Ba1 Cu1 Gd1 Se3 (space group Cmcm, No. 63) was studied in HSE06, where its calculated band gap equals 1.77 eV. In the lab, it shows a band gap of 1.96 eV (diffuse reflectance). ZrCuSiAs-type LaZnAsO (space group P4/nmm) was studied in HSE06, where its calculated band gap equals 1.35 eV. In the lab, it shows an optical gap of 1.5 eV (direct allowed; weak absorption tail below 3 eV, assigned with bulk data and calculations, optical absorption).